CsRbAl2Ti2O8 in P-4 was studied in DFT-r2SCAN, where its magnetic moment equals 0.00 μ_B/atom. Experimentally, CuTaS3 (Pnma) has a band gap of 1.24 eV (photoluminescence). CuTaS3 in Pnma was studied in DFT-HSE06, where its computed Eg^dir equals 1.06 eV.